Simulation summary

We ran Stillinger-Weber (force field) on HgZn4S4Te (space group R3m, rhombohedral) and found that its bulk elastic modulus is 99 GPa.
We ran PBE0 on In2Ga5As7 (space group R3m, rhombohedral) (cell parameters taken from In2Ga5P7) and found that its computed electronic band gap is 1.99 eV.
Experimentally, TaNi3 (I4/mmm) has a volume of 12.26 Å³/atom (diffraction). When D022 TaNi3 (space group I4/mmm) is calculated with BEEF-vdW, the average volume per atom is 12.5 Å^3/atom.
As measured, LaNbO4 (C2/c) has a volume of 13.95 Å³/atom (diffraction). We ran r2SCAN on LaNbO4 (space group P4/nbm, tetragonal) and found that its average volume per atom is 13.9 Å^3/atom.
When LiYSTe (space group P3m1) is calculated with HISS, the bulk elastic modulus is 43 GPa.
When Sc4In3N7 (space group R3m) is calculated with BEEF-vdW, the average volume per atom is 12.2 Å^3/atom.
In the lab, AgAlS2 (P3m1) shows a volume of 18.14 Å³/atom (diffraction). When AgAlS2 (space group P3m1, trigonal) is calculated with PBEsol, the average volume per atom is 17.9 Å^3/atom.
When Al5As4Sb (space group Imm2, orthorhombic) is calculated with MN15, the computed electronic band gap is 2.83 eV.
When hexagonal V2N is calculated with PBEsol, the density of states within about 0.4 eV of the Fermi energy is 0.602 states/eV per atom and the highest phonon frequency at q = 0 for the cell used in the calculation is 690.5 1/cm.
We ran rVV10 on In3GaSe2S2 (space group R3m, rhombohedral) ((0001)-plane biaxial strain: +2%) (remark: without LO-TO splitting) and found that its maximum zone-center phonon frequency (no LO-TO splitting) is 257 1/cm.
When Ag2AuIn (space group P4/mmm) is calculated with MACE-MPA-0 (machine-learned potential), the lowest zone-center optical phonon frequency (negative if imaginary) is 61.67 1/cm.
When Sr2MnCdO2Se2 (space group Cm, monoclinic) is calculated with HSE06, the average volume per atom is 22.4 Å^3/atom.
When Cu2CdSnS2Se2 (space group Fmm2, orthorhombic) is calculated with LDA, the average volume per atom is 21.8 Å^3/atom.
When FrKBr2 (space group R-3m, rhombohedral) is calculated with PBEsol, the average volume per atom is 41.8 Å^3/atom.
We ran HSE06 on Pb2MgSnTe4 (space group P2/m, monoclinic) and found that its average volume per atom is 31.8 Å^3/atom.
In the lab, V3Si (Pm-3n) shows a volume of 13.15 Å³/atom (diffraction). When A15 V3Si (space group Pm-3n, cubic) is calculated with HISS, the average volume per atom is 12.6 Å^3/atom.